Compound	Space group	Case	Functional	Remark	Result	measured
TaNbVN<sub>3</sub>	#156	+2% uniaxial strain along [1-100]	MS2	-	average DOS within approximately ±0.2 eV of the Fermi level 0.091 states/eV per atom	-
ScInAl<sub>2</sub>N<sub>4</sub>	#10	+3.6% shear strain between [001] and [010]	PET-OMAD-S (machine-learned potential)	-	E(ε) − E(0) 6.549 meV/atom; τ<sub>shear</sub> 5.868 GPa	-
CoPS<sub>4</sub>	-	sheet	HSE06 hybrid DFT	-	calculated VBM–CBM gap 2.17 eV	-
monoclinic ZrO<sub>2</sub>	-	-1.5% biaxial strain in the (001) plane	BLYP	-	calculated direct band gap 3.821 eV	unstrained ZrO2 (monoclinic, P21/c): smallest direct gap = 5.3 eV (electron energy loss spectroscopy)
wüstite (FeO)	-	+1.5% uniaxial strain along [111]	DFT (PBEsol)	-	lattice parameter a 4.253 Å; D<sub>calc</sub> 6.207 g cm⁻³; mean nearest-neighbour (NN) spacing 2.126 Å; shortest Fe–neighbor distance in the first coordination shell 2.126 Å; longest Fe bond length in the first coordination shell 2.126 Å; average strain perpendicular to the loading direction -0.624 %	unstrained FeO (Fm-3m): density = 6 g/cm³ (300 K); unstrained FeO (wüstite, rock-salt, Fm-3m): a = 4.31 Å (non-stoichiometric, iron-deficient)
CdZn<sub>6</sub>O<sub>7</sub>	#44	+0.8% biaxial strain in the (010) plane	DFT-LDA	-	average electron effective mass 0.07 mₑ	-
AuAlTeSe	#25	at 2 GPa	PBEsol+D3(BJ)	-	average volume per atom 21.4 A^3/atom	-
MoSeTe	#6	-	PBE+D2	doubtful: it includes the strain energy of another functional's geometry	E<sub>f</sub> -0.42 eV atom⁻¹	-
PbSi<sub>5</sub>C<sub>5</sub>Sn	#156	-	DFT (PBEsol)	-	D<sub>calc</sub> 5.258 g cm⁻³; mean nearest-neighbour (NN) spacing 1.973 Å; lattice parameter a 3.163 Å; c 19.19 Å; mean bond length between the Pb site and its 4 nearest neighbours 3.070 Å	-
Sr2CaTi3O9	Cmmm	-2% uniaxial strain along [010]	DFT-LDA	-	E(ε) − E(0) 4.456 meV/atom; uniaxial stress (tension positive) -6.066 GPa	-
SnSe2	-	sheet	HSE06 hybrid DFT	-	calculated direct band gap 1.868 eV	-
nichromite (NiCr<sub>2</sub>O<sub>4</sub>)	-	-1.5% uniaxial strain along [001]	DFT (PBEsol)	-	net spin moment 0.57 μB/atom	unstrained NiCr2O4 (spinel, Fd-3m): saturation moment per atom = 0.043 μB
RhBi<sub>2</sub>	#14	+3% biaxial strain in the (001) plane	SevenNet-0 (machine-learned potential)	-	E(ε) − E(0) 12.12 meV/atom; average in-plane stress (tensile positive) 2.499 GPa	-
β-AgAlO<sub>2</sub>	-	-2.4% biaxial strain in the (010) plane	MACE-MPA-0 (machine-learned potential)	-	E(ε) − E(0) 5.639 meV/atom; average in-plane stress (tensile positive) -2.830 GPa	-
WTaS4	P-6m2	-	rev-vdW-DF2	-	D<sub>calc</sub> 7.319 g cm⁻³; mean nearest-neighbour (NN) spacing 2.445 Å; lattice parameter a 3.245 Å; c 12.27 Å; mean bond length between the Ta site and its 6 nearest neighbours 2.459 Å	-
AlInGa2O6	R3	-	DFT (PBEsol)	-	D<sub>calc</sub> 6.218 g cm⁻³; mean nearest-neighbour (NN) spacing 1.935 Å; lattice parameter a 5.089 Å; c 13.48 Å; mean bond length between the Al site and its 6 nearest neighbours 1.943 Å	-
HfTi<sub>3</sub>O<sub>8</sub>	#47	+0.8% uniaxial strain along [010]	PET-OMAD-S+D3(BJ) (machine-learned potential)	-	average volume per atom 10.8 A^3/atom	-
Sr<sub>2</sub>AlTaO<sub>6</sub>	#123	-	DFT (PBEsol)	-	average volume per atom 12.0 A^3/atom	-
PdNi<sub>3</sub>Sn<sub>4</sub>	#6	+3% biaxial strain in the (100) plane	DFT (PBEsol)	-	average volume per atom 17.2 A^3/atom	-
Fe<sub>2</sub>PCl	-	sheet, +1% uniaxial strain along a shortest lattice vector	LDA (VWN)	doubtful: the cells may differ in a second way, such as a distortion that only some of them made, so their differences needn't come from the stated change	net spin moment 1.04 μB/atom	-
SiO<sub>2</sub>	#139	+1.5% biaxial strain in the (001) plane, other dimensions held	DFT (PBE)	doubtful	hole effective mass (harmonic mean over directions) 1.714 mₑ	-
Hf<sub>3</sub>Se<sub>4</sub>Te<sub>2</sub>	#164	-	PBE+D3(BJ)	-	average DOS within approximately ±0.2 eV of the Fermi level 0.205 states/eV per atom	-
Sc<sub>3</sub>SbSe<sub>3</sub>Te<sub>3</sub>	#8	-	DFT (PBEsol)	-	E<sub>f</sub> -1.10 eV atom⁻¹	-
BaTiO3	Amm2	+2.4% biaxial strain in the (001) plane, other dimensions held	GW (G₀W₀@PBE)	-	calculated VBM–CBM gap 3.88 eV	unstrained BaTiO3 (P4mm): band gap = 3.1 eV (bulk)
Co<sub>6</sub>GeSi<sub>5</sub>	#25	-	DFT (PBE)	-	net spin moment 0.18 μB/atom	-
β-Sn<sub>3</sub>N<sub>4</sub>	#176	-2% biaxial strain in the (0001) plane	SCAN	-	E(ε) − E(0) 10.14 meV/atom; average in-plane stress (tensile positive) -4.726 GPa	-
TaWC2	P4/mmm	+1.5% biaxial strain in the (001) plane, other dimensions held	DFT (PBEsol)	without LO-TO splitting	highest Γ-point phonon frequency 621 cm^-1	-
ScGe<sub>2</sub>SbTe<sub>5</sub>	#156	-	DFT-LDA	-	average electron effective mass 0.65 mₑ	-
4H-SiC	-	-2.4% biaxial strain in the (0001) plane, other dimensions held	r2SCAN meta-GGA	-	calculated direct band gap 3.715 eV	unstrained SiC (3C, F-43m): smallest direct gap = 6.0 eV (298 K)
Cr<sub>2</sub>Cl<sub>5</sub>	#15	-	MACE-MPA-0 (machine-learned potential)	-	E<sub>f</sub> -1.03 eV atom⁻¹	-
BiFeO<sub>3</sub>	#99	-	r2SCAN meta-GGA	not the ground state	net spin moment 1.00 μB/atom	BiFeO3 (perovskite): saturation moment per atom = 0.01 μB (in a saturating field, 5 K, weak ferromagnetism of canted antiferromagnet, epitaxial film, SQUID magnetometry)
rock salt ZnO	#225	-	DFT (PBEsol)	-	calculated direct band gap 2.317 eV	ZnO (wurtzite, P63mc): band gap = 3.37 eV